First-principles data

At the PBEsol level, RbAg$_2$I$_3$ in Cmcm shows a transverse sound velocity v$_t$ of the polycrystalline aggregate of 1.082 km s⁻¹ and a θ$_D$ from the mean sound velocity of 107.8 K. At the optB86b-vdW level, ZrHfC$_2$ in R$\bar{3}$m shows an average volume per atom of 13 Å3/atom. At the SevenNet-0+D3(BJ) (machine-learned potential) level, CdZn$_3$O$_4$ in Cm (P1 atomic arrangement with 46% mixed pairs) shows a transverse sound velocity v$_t$ of the polycrystalline aggregate of 2.267 km s⁻¹ and a θ$_D$ from the mean sound velocity of 323.2 K. According to PET-MAD-S 1.6 (machine-learned potential), Rb$_2$AuGaCl$_6$ in Fm$\bar{3}$m has an E$_{form}$ of -1.5 eV/atom. According to PBEsol, 4H-strontium manganite in P6$_3$/mmc (+1.6% axial strain in the [1$\bar{1}$00] direction) (remark: not the ground state) has an average volume per atom of 12 Å3/atom. In experiments on unstrained SrMnO3 (P63/mmc), the volume is 11.64 Å³/atom (diffraction). At the PET-MAD-S 1.6 (machine-learned potential) level, Mg5Cd3Te8 in P222 shows an E$_{form}$ of -0.9 eV/atom. According to r2SCAN, body-centered cubic lanthanum (at p = 1 GPa) has an a-axis length of 4.205 Å, a density of 6.203 g/cm3, an average nearest-neighbour interatomic distance of 3.642 Å, a shortest center-to-vertex distance in the La coordination polyhedron of 3.642 Å, a longest La bond length in the first coordination shell of 3.642 Å and a volumetric strain of -3.540 %. In experiments on La (γ (bcc), Im-3m) at ambient pressure, a = 4.26 Å (above 865 °C). In experiments on La (γ, Im-3m) at ambient pressure, the density is 5.97 g/cm³ (higher allotrope, not at 20 C). According to SevenNet-0 (machine-learned potential), PtPb$_2$ in P31m has a bulk modulus of 32 GPa. According to PBE, HfWTi$_2$O$_8$ in Pm (under biaxial strain of +1% in the (001) plane) (remark: doubtful) has a density of electronic states g(E) within roughly 0.4 eV on either side of the Fermi level of 0.431 states/eV per atom. At the PBE+U level, Mn2SbNbO7 in Ima2 shows an average volume per atom of 13 Å3/atom. According to TPSS, NaLiTa2Se6 in Cmmm has a density of electronic states g(E) within roughly 0.2 eV on either side of the Fermi level of 0.229 states/eV per atom. According to GW (G0W0@PBEsol), AlB3N3P in Pmm2 (at 1.5 GPa) has a computed E$_{gap}$ of 2.2 eV. At the PBE level, AlScN$_2$ in C2/m shows an E$_{form}$ of -1.5 eV/atom. At the MS2 level, Ge2N2O in Cmc21 shows a harmonic average of the effective mass of holes over crystal directions of 1.406 m₀. At the PBE level, SnSiC2 in P-4m2 (on the lattice of TiSiC2) shows a computed minimum direct band gap of 2.303 eV. According to PBE, pyrite-type platinum diantimonide (remark: without LO-TO splitting) has a maximum zone-center phonon frequency (no LO-TO splitting) of 186 cm⁻¹. In experiments on it, the highest zone-centre phonon is 202 cm⁻¹ (single crystal, 295 K, far-infrared reflectivity). According to PBE, Sn$_2$CGe in R3m (under biaxial strain of -1% in the (10$\bar{1}$0) plane) has a c-axis length of 19.93 Å, a density of 5.905 g/cm3, an average nearest-neighbour interatomic distance of 2.340 Å, a shortest center-to-vertex distance in the Ge coordination polyhedron of 2.568 Å, a longest Ge bond length in the first coordination shell of 2.663 Å and an ε$_{zz}$ (z normal to the (10$\bar{1}$0) plane) of 0.813 %. According to PBE, Sm$_3$Fe$_2$Co$_9$C$_4$ in P6/mmm has an a-axis length of 5.113 Å and a c-axis length of 9.433 Å. According to r2SCAN, germanium carbide in Pmma has a density of electronic states g(E) within roughly 0.2 eV on either side of the Fermi level of 0.188 states/eV per atom. According to PBE, Nb$_3$N$_5$ in Cmcm (uniaxial ε_[100] = +3.6%, ε$_⊥$ = 0) has an average nearest-neighbour interatomic distance of 2.017 Å, a shortest center-to-vertex distance in the N coordination polyhedron of 1.941 Å and a longest N bond length in the first coordination shell of 2.331 Å. According to PBE+D3(BJ), WMoS$_2$Se$_2$ in Cm (under biaxial strain of -0.75% in the (100) plane) (remark: doubtful) has a conduction-band effective mass of 0.56 m₀. According to PBEsol, strontium stannate in R$\bar{3}$ (-1% axial strain in the [0001] direction) has an average volume per atom of 15 Å3/atom. In experiments on unstrained SrSnO3 (Pnma), the volume is 13.07 Å³/atom (diffraction). According to Stillinger-Weber (force field), a two-dimensional structure of W$_3$Se$_5$S (strained +1% along both in-plane axes) has a strain-induced change in total energy of 2.892 meV/atom and an average in-plane stress (tensile positive) of 1.479 N/m. At the PBEsol+SOC level, HfZr$_3$O$_8$ in P$\bar{4}$m2 ((001)-plane biaxial strain: -2.4%, cell clamped out of plane) shows a harmonic average of the effective mass of holes over crystal directions of 1.076 m₀. According to r2SCAN, La2Cu2ZnSn in Pc has an E$_{form}$ of -0.4 eV/atom. At the PBEsol level, CoNiCu in I4mm (+0.5% axial strain in the [110] direction) shows an average volume per atom of 11 Å3/atom. According to LAK, SnC in P63mc has a conduction-band effective mass of 0.12 m₀. According to PET-OMAD-S (machine-learned potential), Nb$_6$As$_5$P in C2 (under biaxial strain of +1% in the (001) plane) has an average volume per atom of 17 Å3/atom. At the PBEsol level, Pb2ZrTiO6 in Pmm2 (remark: doubtful: the cell's symmetry or starting geometry may have kept it from a lower structure) shows a conduction-band effective mass of 1.02 m₀. At the RPBE level, In$_3$AlO$_6$ in R3 (remark: doubtful: it includes the strain energy of another functional's geometry) shows an E$_{form}$ of -1.7 eV/atom. According to r2SCAN, Li5ZrNAs2 in P4/mmm has a bulk modulus of 66 GPa. At the HSE06 level, Ca$_2$ZrTiO$_4$S$_2$ in I4mm shows a computed E$_{gap}$ of 3.5 eV.